Computed values

HSE06 predicts that YCo2Ga2 (I4/mmm) (remark: doubtful: it includes the strain energy of another functional's geometry) has a ΔEf of -0.2 eV per atom. LDA predicts that Y6Ir3CoNi2Zn3 (Imm2) (-2.25% uniaxial strain along [001]) has a computed energy gap of 0.0 eV. MVS gives MnS2 (P-3m1) ((0001)-plane biaxial strain: +1.2%) a computed energy gap of 0.0 eV. In experiments on unstrained MnS2 (Pa-3), the band gap is 2.0 eV (approximate value quoted from Zhou et al.). HSE06 gives LiBi2NbO6 (R3) (R3 order with 50% unlike pairs) a median of the optical transition energies of 6.856 eV. MACE-MPA-0 (machine-learned potential) gives MnFe3N4 (Pc) a ΔEf of -0.1 eV per atom. PET-OMAD-S+D3(BJ) (machine-learned potential) predicts that C18H12 (C2/c) (pressurized to 1 GPa) has a cell volume per atom of 8 Å³ per atom. Experiment gives C18H12 (C2/c) at ambient pressure a volume of 9.49 Å³/atom (125 K, diffraction). PBEsol gives CuMn2Se4 (C2/m) a net spin moment of 0.8 Bohr magnetons per atom. PET-OMat-S (machine-learned potential) gives CuAg2Sn4 (C2/m) a ΔEf of 0.0 eV per atom. r2SCAN gives MnPdN2 (I-42d) (-3.6% [100] uniaxial strain) a cell length c of 8.571 Å, a mass per unit volume of 7.121 g cm⁻³, an average nearest-neighbor distance of 1.850 Å, a smallest first-neighbour distance of nitrogen of 1.763 Å, a maximum distance from N to its first-shell neighbors of 1.782 Å and a mean transverse strain ε_trans of 1.602 %. r2SCAN predicts that Ba2GaAgO4 (P4/mmm) has a C33 of 149.3 GPa, a C44 of 20.13 GPa, a VRH Poisson's ratio of 0.333, a polycrystalline longitudinal sound velocity of 4.736 km s⁻¹, a vt (polycrystal) of 2.370 km s⁻¹ and a θD from the mean sound velocity of 311.1 K. PET-OMAD-S (machine-learned potential) predicts that CuGeSe2 (R-3m) has a lowest optical phonon frequency at Γ (imaginary shown as negative) of -37.92 cm⁻¹. HSE06+D3 predicts that C6H10Cl4N4Ni (P-1) (remark: doubtful: two programs disagree under rVV10) has a cell parameter a of 6.974 Å. PBEsol gives TiPt3 (Pmmn) a ΔEf of -0.8 eV per atom. PBEsol+DMFT gives W5Mo4Fe (P4/mmm) (same cell size and shape as Nb5Mo4Fe) a highest long-lived on-site d-electron moment in the paramagnetic (PM) phase of 1.790 Bohr magnetons and a max. d-shell μ_inst of 2.264 Bohr magnetons. PBEsol+DMFT gives TiRhPdGa (F-43m) (same cell size and shape as MnRhPdGa) a highest long-lived on-site d-electron moment in the paramagnetic (PM) phase of 0.141 Bohr magnetons, a max. d-shell μ_inst of 1.544 Bohr magnetons and a quasiparticle mass renormalization of 1.137. HSE06 predicts that Y4H11F (Cm) (remark: doubtful) has a mh* (harmonic average over directions) of 0.232 m_e. r2SCAN gives Hf2Sc4CuAu (Pmmm) (shear strain of +4.5% between the [010] and [001] directions) a computed energy gap of 0.0 eV. Stillinger-Weber (force field) gives Cd4ZnHgS6 (P1) a bulk modulus B0 of 64 GPa. PBEsol predicts that W2Ru5 (R-3m) ((0001)-plane biaxial strain: +1.2%) has a cell volume per atom of 14 Å³ per atom. Stillinger-Weber (force field) gives HgZnS2 (P63mc) (same cell size and shape as HgZnSe2) (remark: without LO-TO splitting) a highest phonon wavenumber at q = 0 (without LO–TO splitting) of 386 cm⁻¹. PET-OMAD-S (machine-learned potential) gives Re2AlGaSi2 (I-4m2) a Hill-averaged shear modulus GH of 145.2 GPa, an isotropic Young's modulus in the Voigt–Reuss–Hill (VRH) scheme of 351.4 GPa, a max. Γ phonon freq. (computed cell) of 465.8 cm⁻¹, a total-energy difference E − E(ordered P4mm) of 5.450 meV atom⁻¹, a VRH Poisson's ratio of 0.210 and a polycrystalline longitudinal sound velocity of 6.058 km s⁻¹. r2SCAN predicts that antifluorite Mg2Si has a lowest optical phonon frequency at Γ (imaginary shown as negative) of 266.5 cm⁻¹. mBJ predicts that RbAgC2 (P42/mmc) has a mh* (harmonic average over directions) of 2.362 m_e. PBEsol gives PtCo2PdNi4 (Pmmm) (+1% [100] uniaxial strain) a cell volume per atom of 12 Å³ per atom.